Benchmark for NdOBiS2 (P4/nmm)

### Lattice constant a
| source | value | notes |
|---|---|---|
| rev-vdW-DF2 | 3.979 Å | calculated |
| measured | 3.996 Å | tetragonal P4/nmm |

### Lattice constant c
| source | value | notes |
|---|---|---|
| rev-vdW-DF2 | 13.76 Å | calculated |
| measured | 13.56 Å | powder |
| measured | 13.464 Å | tetragonal P4/nmm |